Computed values

wurtzite aluminum arsenide, [0001]–[11-20] shear strain: +4.5%
functional: DFT-LDA
remark: without LO-TO splitting
highest Γ-point phonon frequency: 363 1/cm
experiment: unstrained AlAs (zinc blende, F-43m): highest zone-centre phonon = 363 cm⁻¹ (Raman)

half-Heusler BiNiY
functional: DFT (PBE)
remark: without LO-TO splitting
highest Γ-point phonon frequency: 174 1/cm

HfSi5C3Ge3 (space group P3m1, no. 156)
functional: MACE-MPA-0 (machine-learned potential)
remark: without LO-TO splitting
highest Γ-point phonon frequency: 807 1/cm

NiAs-type TiAs (space group P63/mmc)
functional: PET-MAD-S 1.6 (machine-learned potential)
remark: without LO-TO splitting
highest Γ-point phonon frequency: 267 1/cm

PtCoSi2 (space group P4/mmm, no. 123)
functional: PET-OMat-S (machine-learned potential)
remark: doubtful: it relaxed to a cell whose proportions differ from the given one's by over 8%; without LO-TO splitting
highest Γ-point phonon frequency: 402 1/cm

MoW3S8 (space group P-6m2, no. 187), +0.5% strain applied along the [1-100] axis
functional: CHGNet 0.3.0+D3(BJ) (machine-learned potential)
remark: without LO-TO splitting
highest Γ-point phonon frequency: 421 1/cm

MoWSe4 (space group P-6m2, no. 187), +4.5% (0001) biaxial strain
functional: vdW-DF-C09
remark: without LO-TO splitting
highest Γ-point phonon frequency: 329 1/cm

MoZrN2 (space group R-3m, no. 166)
functional: PET-OMAD-S (machine-learned potential)
remark: without LO-TO splitting
highest Γ-point phonon frequency: 558 1/cm

cesium silver bismuth bromide double perovskite
functional: DFT (PBEsol)
remark: without LO-TO splitting
highest Γ-point phonon frequency: 175 1/cm
experiment: highest zone-centre phonon = 177 cm⁻¹ (by Raman spectroscopy, on a single crystal)

cubic barium titanate (space group Pm-3m, no. 221)
functional: SevenNet-l3i5 (machine-learned potential)
remark: without LO-TO splitting
highest Γ-point phonon frequency: 455 1/cm
experiment: BaTiO3 (P4mm): highest zone-centre phonon = 515 cm⁻¹ (single crystal, Raman)

B20 ruthenium monosilicide
functional: DFT (PBE)
remark: without LO-TO splitting
highest Γ-point phonon frequency: 434 1/cm

SnGeSeTe (space group Pmm2), +1.5% biaxial strain in the (001) plane, other dimensions held
functional: DFT-LDA
remark: without LO-TO splitting
highest Γ-point phonon frequency: 162 1/cm

Al2AsSb (space group P3m1, no. 156)
functional: PET-MAD-S 1.6 (machine-learned potential)
remark: without LO-TO splitting
highest Γ-point phonon frequency: 351 1/cm

AlGaCO (space group R3m), at 5 GPa
functional: MACE-MPA-0 (machine-learned potential)
remark: without LO-TO splitting
highest Γ-point phonon frequency: 695 1/cm

TiZrSn2O6 (space group P4/mmm, no. 123)
functional: SevenNet-l3i5 (machine-learned potential)
remark: without LO-TO splitting
highest Γ-point phonon frequency: 756 1/cm

SiGeC2 (space group P-6m2, no. 187)
functional: rev-vdW-DF2
remark: without LO-TO splitting
highest Γ-point phonon frequency: 910 1/cm

AlAuCs2I6 (space group P4/mmm, no. 123)
functional: PET-OMAD-S (machine-learned potential)
remark: without LO-TO splitting
highest Γ-point phonon frequency: 285 1/cm

GaInSe2 (space group R3m, no. 160)
functional: DFT-LDA
remark: without LO-TO splitting
highest Γ-point phonon frequency: 271 1/cm

tetragonal tungsten disilicide, -0.5% (001) biaxial strain
functional: PET-OMat-S (machine-learned potential)
remark: without LO-TO splitting
highest Γ-point phonon frequency: 433 1/cm
experiment: WSi2 (I4/mmm): highest zone-centre phonon = 450 cm⁻¹ (film, Raman scattering)

SnZrSi2O8 (space group Pm, no. 6)
functional: SevenNet-l3i5 (machine-learned potential)
remark: without LO-TO splitting
highest Γ-point phonon frequency: 1080 1/cm

NbHfO4 (space group R-3m, no. 166)
functional: DFT (PBE)
remark: without LO-TO splitting
highest Γ-point phonon frequency: 568 1/cm

zirconium silicate (space group F-43m, no. 216)
functional: DFT (PBE)
remark: without LO-TO splitting
highest Γ-point phonon frequency: 1032 1/cm
experiment: ZrSiO4 (zircon, tetragonal, I41/amd): highest zone-centre phonon = 1008 cm⁻¹ (Raman spectroscopy)

Ag3ClBr2 (space group P-3m1, no. 164)
functional: RPBE
remark: without LO-TO splitting
highest Γ-point phonon frequency: 142 1/cm

TlCsGe2Cl6 (space group P4/mmm, no. 123)
functional: MACE-MPA-0 (machine-learned potential)
remark: without LO-TO splitting
highest Γ-point phonon frequency: 264 1/cm

SiGe (space group Pmma), -3% biaxial strain in the (010) plane, other dimensions held
functional: DFT (PBE)
remark: without LO-TO splitting
highest Γ-point phonon frequency: 513 1/cm
experiment: Si0.5Ge0.5 (diamond-type random alloy, Fd-3m): highest zone-centre phonon = 490 cm⁻¹ (film, 300 K, Raman scattering)

TlKBr2 (space group P-3m1, no. 164), constrained to the KTlI2 lattice
functional: DFT-LDA
remark: without LO-TO splitting
highest Γ-point phonon frequency: 97 1/cm

Cd4SSeTe2 (space group Pm)
functional: MACE-MPA-0 (machine-learned potential)
remark: without LO-TO splitting
highest Γ-point phonon frequency: 235 1/cm

CdCl2-type nickel chloride (space group R-3m, no. 166), -3% (0001) biaxial strain
functional: DFT-LDA
remark: without LO-TO splitting
highest Γ-point phonon frequency: 285 1/cm

L10 PtNi (space group P4/mmm), at 4 GPa
functional: AM05
remark: without LO-TO splitting
highest Γ-point phonon frequency: 249 1/cm

wurtzite indium antimonide (space group P63mc, no. 186), -0.5% (0001) biaxial strain
functional: DFT-LDA
remark: without LO-TO splitting
highest Γ-point phonon frequency: 187 1/cm
experiment: unstrained InSb (F-43m): highest zone-centre phonon = 179.5 cm⁻¹ (300 K, THz-TDS and far-FTIR reflectivity)

GeSiO4 (space group Cmmm, no. 65), +3% strain applied along the [010] axis
functional: PET-MAD-S 1.6 (machine-learned potential)
remark: without LO-TO splitting
highest Γ-point phonon frequency: 863 1/cm

CdSiN2 (space group R3m)
functional: DFT (PBE)
remark: without LO-TO splitting
highest Γ-point phonon frequency: 1040 1/cm